Experimentally, unstrained Ni3Sn (P63/mmc) has a band gap of 0 eV (metallic, no gap). HSE06 gives D019 Ni3Sn (+0.8% (10-10) biaxial strain) a calculated energy gap of 0.00 eV.

PBE0 predicts that GaBNAs (space group P-6m2) has a calculated energy gap of 1.04 eV.